1. Cd2Zn4S2TeSe3 (space group Cm), uniaxial strain ∥ [001]: -2%: GGA-PBEsol volume 23.9 Å³/atom
2. In3GaPAs3 (space group Cm), under biaxial strain of -1% in the (001) plane: r²SCAN volume 26.0 Å³/atom
3. LaGa2Sb (space group P4/mmm): GGA-PBEsol volume 23.2 Å³/atom
4. CuAl2-type Mo2B, uniaxial strain ∥ [001]: +1%: PET-OMAD-S (machine-learned potential) volume 12.0 Å³/atom; vs observed: unstrained Mo2B (I4/mcm): volume = 12.15 Å³/atom (diffraction)
5. Na3LaCl6 (space group R3): HSE volume 28.1 Å³/atom
6. Cd2FeHgTe4 (space group Pmm2), uniaxial strain ∥ [010]: +0.75%: HSE volume 34.0 Å³/atom
7. HfMnPtRh (space group F-43m): PET-OMat-S (machine-learned potential) volume 16.3 Å³/atom
8. Mg2Ga2Te2Se3 (space group P-3m1): r2SCAN+rVV10 volume 25.5 Å³/atom
9. IrPt4Ag3 (space group P3m1), under biaxial strain of +1.5% in the (0001) plane: PET-OMat-S (machine-learned potential) volume 16.4 Å³/atom
10. In3TeSeS2 (space group P-1), ordering with P-1 symmetry, 80% of pairs unlike: GGA-PBEsol volume 24.5 Å³/atom
11. C5H3ClN2O2 (space group P1), at 4 GPa: rVV10 volume 9.6 Å³/atom; vs observed: C5H3ClN2O2 (P1) at ambient pressure: volume = 11.50 Å³/atom (100 K, diffraction)
12. In3GaNAs3 (space group R3m): r²SCAN volume 24.2 Å³/atom